DFT results

rocksalt MgO, Li-on-Mg substitution (Li_{Mg}), 1×10²⁰ cm⁻³ of defects in the -1 charge state, neglecting phonon-carrier scattering by PBEsol (partly with r2SCAN force constants) + T-matrix and Boltzmann transport (remark: the same calculation in r2SCAN missed its lab check on dopants that give free carriers; the defect's scattering is probably a little low) → kL (T = 200 K) 77.2 W/(m K), kL (T = 400 K) 36.0 W/(m K), kL (T = 600 K) 22.8 W/(m K)
AlSb (F-43m), Sn on Al's site, charge +1, no free-carrier scattering, 1e20 defects/cm³ by HSE06 (partly with r2SCAN force constants) + T-matrix and Boltzmann transport (remark: the same calculation in r2SCAN missed its lab check on dopants that give free carriers; the defect's scattering is probably a little low) → kL (T = 200 K) 45.7 W/(m K), kL (T = 400 K) 26.6 W/(m K), kL (T = 600 K) 18.5 W/(m K)
zincblende Ge0.5Si0.5, P interstitial (P_{i}), ordered cell, defect charge +1, defect density 1e20 cm⁻³, scattering by free carriers not included by HSE06 (partly with r2SCAN force constants) + T-matrix and Boltzmann transport (remark: the same calculation in r2SCAN missed its lab check on dopants that give free carriers; from a small supercell, whose images affect the defect strongly; the real, disordered material conducts heat much less well; rough, as an atom is too loosely held to be harmonic) → kL (T = 200 K) 83.4 W/(m K), kL (T = 400 K) 48.2 W/(m K), kL (T = 600 K) 35.6 W/(m K)
cubic AlAs, P-on-Al substitution (P_{Al}), 1 × 10²⁰ neutral defects per cubic centimeter by r2SCAN + T-matrix and Boltzmann transport (remark: this method missed its lab check) → kL (T = 200 K) 33.7 W/(m K), kL (T = 400 K) 22.1 W/(m K), kL (T = 600 K) 16.6 W/(m K)
4H-SiC (P63mc), W on C's site, 4H polytype, hexagonal (h) C site, neutral, W relaxed off the site, like an interstitial beside a vacancy, 1e20 defects/cm³, averaged over directions by PBEsol (partly with r2SCAN force constants) + T-matrix and Boltzmann transport (remark: the same calculation in r2SCAN missed its lab check; from a small supercell, whose images affect the defect strongly) → kL (T = 200 K) 132 W/(m K), kL (T = 400 K) 77.1 W/(m K), kL (T = 600 K) 58.7 W/(m K)
cubic BAs, Al interstitial (Al_{i}), 1×10²⁰ cm⁻³ of defects in the +1 charge state, neglecting phonon-carrier scattering by PBEsol (partly with r2SCAN force constants) + T-matrix and Boltzmann transport (remark: the same calculation in r2SCAN missed its lab check on dopants that give free carriers; rough, as its electronic state depends on the k-points; the force constants are rough) → kL (T = 200 K) 185 W/(m K), kL (T = 400 K) 102 W/(m K), kL (T = 600 K) 77.9 W/(m K)
monoclinic Ga2O3, As-on-O substitution (As_{O}), As off-center from the threefold O site adjoining two tetrahedrally coordinated Ga, charge state -1, at 1×10²⁰ defects cm⁻³, direction-averaged, excluding scattering by free carriers by r2SCAN + T-matrix and Boltzmann transport (remark: this method missed its lab check on dopants that give free carriers; the defect's scattering is probably a little low) → kL (T = 200 K) 20.2 W/(m K), kL (T = 400 K) 10.6 W/(m K), kL (T = 600 K) 7.37 W/(m K)
wurtzite GaN, Hf-on-Ga substitution (Hf_{Ga}), charge state +1, free-carrier scattering neglected, defect concentration 1 × 10²⁰ cm⁻³, directionally averaged by PBEsol (partly with r2SCAN force constants) + T-matrix and Boltzmann transport (remark: the same calculation in r2SCAN missed its lab check on dopants that give free carriers; the defect's scattering is probably a little low; from a small supercell, whose images affect the defect strongly) → kL (T = 200 K) 138 W/(m K), kL (T = 400 K) 81.3 W/(m K), kL (T = 600 K) 59.3 W/(m K)
zincblende InP (F-43m), Ti-on-In substitution (Ti_{In}), 1×10²⁰ cm⁻³ of defects in the +1 charge state, neglecting phonon-carrier scattering by r2SCAN + T-matrix and Boltzmann transport (remark: this method missed its lab check on dopants that give free carriers; the defect's scattering is probably a little low) → kL (T = 200 K) 38.6 W/(m K), kL (T = 400 K) 22.3 W/(m K), kL (T = 600 K) 15.5 W/(m K)
GaSb-I by r2SCAN + Boltzmann transport (3- and 4-phonon and isotope scattering) (remark: only informally compared with measurements) → kL (T = 200 K) 59.3 W/(m K), kL (T = 300 K) 36.3 W/(m K), kL (T = 400 K) 25.4 W/(m K), kL (T = 600 K) 15.2 W/(m K); vs lab value: thermal conductivity = 40 W/(m K) (300 K)
ZnInGaO4 (R3m), Pt on In's site, ordered model, charge +1, no free-carrier scattering, 1e20 defects/cm³, averaged over directions by HSE06 (partly with r2SCAN force constants) + T-matrix and Boltzmann transport (remark: the same calculation in r2SCAN missed its lab check on dopants that give free carriers; the defect's scattering is probably a little low; the real, disordered material conducts heat much less well) → kL (T = 200 K) 38.6 W/(m K), kL (T = 400 K) 16.6 W/(m K), kL (T = 600 K) 10.6 W/(m K)
alpha-Al2O3, Ba-on-Al substitution (Ba_{Al}), charge state -1, off-center Ba, free-carrier scattering neglected, defect concentration 1×10²⁰ cm⁻³, directionally averaged by HSE06 (partly with r2SCAN force constants) + T-matrix and Boltzmann transport (remark: the same calculation in r2SCAN missed its lab check on dopants that give free carriers; the defect's scattering is probably a little low) → kL (T = 200 K) 38.2 W/(m K), kL (T = 400 K) 18.9 W/(m K), kL (T = 600 K) 13.3 W/(m K)
rutile GeO2, As-on-Ge substitution (As_{Ge}), charge state +1, free-carrier scattering neglected, defect concentration 1 × 10²⁰ cm⁻³, directionally averaged by PBEsol (partly with r2SCAN force constants) + T-matrix and Boltzmann transport (remark: the same calculation in r2SCAN missed its lab check on dopants that give free carriers; the defect's scattering is probably a little low; the change in the bonds probably reaches beyond the atoms calculated) → kL (T = 200 K) 74.5 W/(m K), kL (T = 400 K) 30.5 W/(m K), kL (T = 600 K) 19.2 W/(m K)
C (Fd-3m), N on C's site, neutral, 1 unpaired electron, 1e20 defects/cm³ by r2SCAN + T-matrix and Boltzmann transport (remark: this method missed its lab check; leaves out scattering by the defect's spin or reorientation) → kL (T = 200 K) 2320 W/(m K), kL (T = 400 K) 819 W/(m K), kL (T = 600 K) 608 W/(m K)
cubic BN, O interstitial (O_{i}), 1×10²⁰ cm⁻³ of defects in the -2 charge state, neglecting phonon-carrier scattering by HSE06 (partly with r2SCAN force constants) + T-matrix and Boltzmann transport (remark: the same calculation in r2SCAN missed its lab check on dopants that give free carriers; the defect's scattering is probably a little low) → kL (T = 200 K) 630 W/(m K), kL (T = 400 K) 253 W/(m K), kL (T = 600 K) 204 W/(m K)
zincblende BP, Ga-on-B substitution (Ga_{B}), 1 × 10²⁰ neutral defects per cubic centimeter by r2SCAN + T-matrix and Boltzmann transport (remark: this method missed its lab check) → kL (T = 200 K) 263 W/(m K), kL (T = 400 K) 126 W/(m K), kL (T = 600 K) 89.5 W/(m K)